| formula | space group | system | experiment | theory | remark | result |
|---|---|---|---|---|---|---|
| HfGa2 | Cmcm | - | HfGa2 (I41/amd): volume = 17.36 Å³/atom (diffraction) | BEEF-vdW | - | volume 18 Å³/atom |
| BiF6Tl | R-3 | - | - | DFT-PBEsol | - | calculated smallest direct gap 2.920 eV |
| CdMg2Te4Zn | Cm | +0.75% uniaxial strain along [010] | - | DFT-r2SCAN | - | lattice constant a 16.75 Å; lattice constant b 4.554 Å; lattice constant c 7.804 Å; density 4.646 g/cm³; mean distance to the nearest neighbour 2.733 Å; shortest distance from Te to its first shell of neighbours 2.672 Å |
| InO4W | P2_1/c | -1.2% uniaxial strain along [100] | - | DFT-HSE06 | - | calculated band gap 0.0 eV |
| BrCa2P | R-3m | - | - | DFT-PBEsol | - | elastic Debye temperature 310.8 K |
| Ag2In3Al3 | R32 | - | - | DFT-r2SCAN | - | density 6.595 g/cm³; mean distance to the nearest neighbour 2.758 Å; lattice constant a 7.715 Å; lattice constant c 9.395 Å; mean distance from the In site to its 14 nearest neighbours 3.187 Å |
| galena (PbS) | Fm-3m | +1% uniaxial strain along [110] | unstrained PbS (Fm-3m): highest zone-centre phonon = 65.04 cm⁻¹ (300 K, zone-centre TO phonon) | DFT (LDA) | without LO-TO splitting | highest zone-center phonon frequency 83 cm-1 |
| Ge2MgSrZn2 | P-3m1 | -1.6% biaxial strain in the (0001) plane | - | DFT (LDA) | - | density of states within about 0.2 eV of the Fermi level 0.172 states/eV per atom |
| S2SeTeZn4 | I-42m | - | - | DFT-r2SCAN | - | lowest optical phonon at the zone centre (negative if imaginary) 76.02 cm⁻¹; mean lattice thermal conductivity at 300 K 13.31 W/(m K); lattice thermal conductivity across the c axis at 300 K 13.86 W/(m K); lattice thermal conductivity along the c axis at 300 K 12.20 W/(m K); mean lattice thermal conductivity at 300 K with a single isotope of each element 13.89 W/(m K) |
| AlAu4 | I4/m | - | AlAu4 (P213): band gap = 0 eV (a metal, no gap) | DFT-HSE06 | - | calculated band gap 0.0 eV |
| O2SSc2 | P-3m1 | - | - | PBEsol on HSE06 bands + SOC | - | electron mobility at 300 K (mean over directions) 60.86 cm²/(V s); electron mobility at 300 K (in the basal plane) 67.07 cm²/(V s); electron mobility at 300 K (along c) 48.42 cm²/(V s); electron mobility at 300 K (in the strained plane, on average) 67.07 cm²/(V s); electron mobility at 300 K (normal to the strained plane) 48.42 cm²/(V s); hole mobility at 300 K (mean over directions) 26.00 cm²/(V s) |
| Nb3CN2 | Amm2 | - | - | DFT-PBEsol | - | formation energy -1.0 eV/atom |
| Se3Y2 | C2/m | - | - | MGGAC | - | hole mass (harmonic mean over directions) 0.633 m_e |
| HgS7SeZn7 | P3m1 | - | - | DFT (LDA) | doubtful: it includes the strain energy of another functional's geometry | formation energy -0.8 eV/atom |
| Pt3SrZn2 | P6/mmm | - | - | DFT-HSE06 | doubtful: it includes the strain energy of another functional's geometry | formation energy -0.8 eV/atom |
| CaFO | C2/m | - | - | PET-MAD-S 1.6 (machine-learned potential) | - | bulk modulus 91 GPa |
| In2AlGaAs2Sb2 | Pm | +3% biaxial strain in the (001) plane, other dimensions held | - | DFT-r2SCAN | without LO-TO splitting | highest zone-center phonon frequency 307 cm-1 |
| AlHgSeTe3Tl | P1 | - | - | DFT-HSE06 | - | calculated band gap 1.2 eV |
| Ag2GeSe4Zn | I-4 | - | - | HISS+SOC | - | calculated smallest direct gap 1.602 eV |
| AlAsInP | P-4m2 | - | - | r2SCAN+D3(BJ) | - | calculated smallest direct gap 1.751 eV |
| Li2CdIn | F-43m | - | - | AM05 | - | volume 18 Å³/atom |
| RbCl2F | P4/mmm | -0.5% uniaxial strain along [100] | - | DFT-HSE06 | - | calculated smallest direct gap 4.210 eV; energy relative to the unstrained cell 0.055 meV/atom; uniaxial stress, positive in tension -0.127 GPa |
| Cl4Tl2Yb | I4/mmm | on the lattice of Cs2YbCl4 | - | DFT-r2SCAN | - | lowest optical phonon at the zone centre (negative if imaginary) -37.93 cm⁻¹ |
| NiSiGe | Pmn21 | - | - | PBEsol+DMFT | - | largest lasting moment of a d shell in the paramagnet 0.041 μB; largest instantaneous moment of a d shell 0.986 μB; mass enhancement of the quasiparticles 1.080 |